SOGGA run on Ba2WO5 (C2/c, #15) finished: calculated bandgap energy = 2.54 eV [measured: Ba2WO5 (Pnma): band gap 3.9 eV (powder, UV-vis diffuse reflectance)]